DFT results

r²SCAN run on WMo11 [Immm] finished: lattice constant a = 4.465 Å, lattice constant b = 6.312 Å, lattice constant c = 13.39 Å, density = 10.91 g/cm³, mean distance to the nearest neighbour = 2.730 Å, shortest distance from W to its first shell of neighbours = 2.735 Å
r²SCAN run on TiMn₂Fe₅ [#139] (remark: doubtful) finished: lattice constant a = 3.578 Å, lattice constant c = 16.37 Å, density = 6.923 g/cm³, mean distance to the nearest neighbour = 2.530 Å, shortest distance from Mn to its first shell of neighbours = 2.531 Å, longest distance from Mn to its first shell of neighbours = 2.730 Å
r²SCAN run on ordered Sb₀.₅P₀.₅As₂Al₂ [#44], at 6 GPa finished: lattice constant a = 3.902 Å, lattice constant b = 3.911 Å, lattice constant c = 29.45 Å, density = 4.141 g/cm³, mean distance to the nearest neighbour = 2.410 Å, shortest distance from Sb to its first shell of neighbours = 2.718 Å
HSE run on CaIrO3-type MgSiO₃, -2% biaxial strain in the (001) plane finished: lattice constant a = 2.626 Å, lattice constant b = 8.899 Å, lattice constant c = 6.696 Å, density = 4.262 g/cm³, mean distance to the nearest neighbour = 1.824 Å, shortest distance from Si to its first shell of neighbours = 1.775 Å; vs lab value: unstrained MgSiO3 (enstatite, Pbca): density = 3.2 g/cm³ (298 K)
r²SCAN+D3(BJ) run on C₁₈H₁₀Cl₂ [#2], at 4 GPa finished: lattice constant a = 3.447 Å, lattice constant b = 8.179 Å, lattice constant c = 18.79 Å, density = 1.885 g/cm³, mean distance to the nearest neighbour = 1.204 Å, shortest distance from H to its first shell of neighbours = 1.078 Å; vs lab value: C18H10Cl2 (P-1): a = 3.861, b = 8.664, c = 19.686 Å (single crystal, 293 K, single-crystal X-ray diffraction, on the paper's own axes)
HSE run on palmierite-type Sr₃V₂O₈ finished: lattice constant a = 5.643 Å, lattice constant c = 20.06 Å, density = 4.438 g/cm³, mean distance to the nearest neighbour = 1.878 Å; vs lab value: a = 5.619, c = 20.105 Å (powder, 295 K, combined X-ray and neutron Rietveld refinement)
HSE run on chalcopyrite CdGeP2 [I-42d], +0.8% biaxial strain in the (110) plane finished: lattice constant a = 5.770 Å, lattice constant c = 10.92 Å, density = 4.512 g/cm³, mean distance to the nearest neighbour = 2.397 Å, shortest distance from Ge to its first shell of neighbours = 2.339 Å, longest distance from Ge to its first shell of neighbours = 2.345 Å; vs lab value: unstrained CdGeP2 (chalcopyrite, I-42d): a = 5.741, c = 10.775 Å (298 K), density = 4.48 g/cm³
GGA-PBEsol run on NpIr2Si2 [P4/nmm] (remark: not the ground state) finished: lattice constant a = 4.081 Å, lattice constant c = 9.812 Å, density = 13.77 g/cm³, mean distance to the nearest neighbour = 2.522 Å, shortest distance from Np to its first shell of neighbours = 3.093 Å, longest distance from Np to its first shell of neighbours = 3.246 Å
r²SCAN run on V₅B₆ [#65], +1.2% biaxial strain in the (001) plane finished: lattice constant a = 3.002 Å, lattice constant b = 21.40 Å, lattice constant c = 3.014 Å, density = 5.479 g/cm³, mean distance to the nearest neighbour = 1.988 Å, shortest distance from V to its first shell of neighbours = 2.218 Å; vs lab value: V5B6 (Cmmm): a = 2.974 Å (quoted experiment, on the paper's own axes)
GGA-PBEsol run on U₂OsC₂ [#139], +3.6% biaxial strain in the (001) plane finished: lattice constant a = 3.535 Å, lattice constant c = 12.13 Å, density = 15.12 g/cm³, mean distance to the nearest neighbour = 2.139 Å, shortest distance from C to its first shell of neighbours = 2.080 Å, longest distance from C to its first shell of neighbours = 2.521 Å; vs lab value: unstrained U2OsC2 (filled MoSi2 type, I4/mmm): a = 3.46, c = 12.58 Å
r²SCAN run on CaFe₂Si₂ [#139], at 2 GPa finished: lattice constant a = 3.837 Å, lattice constant c = 10.43 Å, density = 4.498 g/cm³, mean distance to the nearest neighbour = 2.482 Å, mean distance from the Si site to its 4 nearest neighbours = 2.358 Å; vs lab value: CaFe2Si2 (I4/mmm) at ambient pressure: a = 3.939 Å (powder X-ray diffraction)
GGA-PBEsol run on PtNi₄ [#139], no spin finished: lattice constant a = 2.620 Å, lattice constant c = 16.53 Å, density = 12.58 g/cm³, mean distance to the nearest neighbour = 2.446 Å
GGA-PBEsol run on Cs3VO2S2 [Imm2] finished: lattice constant a = 6.533 Å, lattice constant b = 10.48 Å, lattice constant c = 7.431 Å, density = 3.563 g/cm³, mean distance to the nearest neighbour = 2.340 Å
r²SCAN+rVV10 run on Sn₂ZrS₄Te₂ [#164] finished: lattice constant a = 3.794 Å, lattice constant c = 18.79 Å, density = 5.048 g/cm³, mean distance to the nearest neighbour = 2.671 Å, shortest distance from S to its first shell of neighbours = 2.597 Å, longest distance from S to its first shell of neighbours = 2.616 Å
r²SCAN run on AgCuZn4 [C2/m], -3% biaxial strain in the (100) plane finished: lattice constant a = 9.324 Å, lattice constant b = 3.307 Å, lattice constant c = 5.615 Å, density = 8.713 g/cm³, mean distance to the nearest neighbour = 2.594 Å, shortest distance from Zn to its first shell of neighbours = 2.573 Å
r²SCAN run on Ru₂IrO₆ [#164], -0.8% biaxial strain in the (0001) plane finished: lattice constant a = 3.418 Å, lattice constant c = 8.342 Å, density = 9.649 g/cm³, mean distance to the nearest neighbour = 2.078 Å, shortest distance from Ru to its first shell of neighbours = 2.079 Å, longest distance from Ru to its first shell of neighbours = 2.108 Å